DFT results

- Ca3TlBi2 [Immm]: r²SCAN+rVV10 magnetic moment 0.00 μB/atom
- Gd(SH)S [P21/m]: r²SCAN+rVV10 formation energy -1.55 eV/atom
- TiGeO4 [P-421m]: r²SCAN magnetic moment 0.00 μB/atom
- Sr3GeO5 [I4cm]: r²SCAN+U ΔSCF, scaled to measurement estimated energy of Ce³⁺'s lowest 4f-5d absorption 2.77 eV
- Y15Bi16NiO48 [P1]: r²SCAN (remark: the magnetic order is undecided) largest atomic moment 1.91 μB, magnetisation 0.03 T, lead of parallel spins over the best other order 0.0 meV per magnetic atom
- pyrochlore Lu2Ru2O7, (2 1 1) face: r²SCAN adsorption energy of OH by the try's functional -1.37 eV
- Al2CrF9 [P-3m1]: r²SCAN+U shear modulus 73 GPa, Young's modulus 185 GPa
- Sr5Al10Si14O48 [P1]: r²SCAN shear modulus 34 GPa, Young's modulus 89 GPa
- LaSc2Cu9 [R-3m]: r²SCAN magnetic moment 0.00 μB/atom
- TiNbAs [Pnma], (1 0 1) face: r²SCAN surface energy 1.87 J/m2
- YTi15S32 [R-3m]: r²SCANh volume 20.1 Å³/atom
- CdIn2S4 [Fd-3m]: r²SCAN volume 23.2 Å³/atom [lab value: volume = 22.48 Å³/atom (diffraction)]